Q: What does the Hubbard-I limit (on PBEsol, with multiplets scaled to measurement) give for EuGeO₆Sb (space group P312)?
A: The CT energy (filled bands → 4f) is 3.27 eV and the Hubbard-I lanthanide valency is 3.

Q: What does the Hubbard-I limit (on PBEsol, with multiplets scaled to measurement) give for Ba₂EuO₆Sb (space group R3̄)?
A: The CT energy (filled bands → 4f) is 3.28 eV and the Hubbard-I lanthanide valency is 3.